Computed values

Crystal; Space group; measured; Theory; Volume [Å^3/atom]
ZrPtGe; F-43m; ZrPtGe (Pnma): volume 16.91 Å³/atom (295 K, diffraction); SCAN; 19
ScSbSe2Te; P2/m; -; rev-vdW-DF2; 28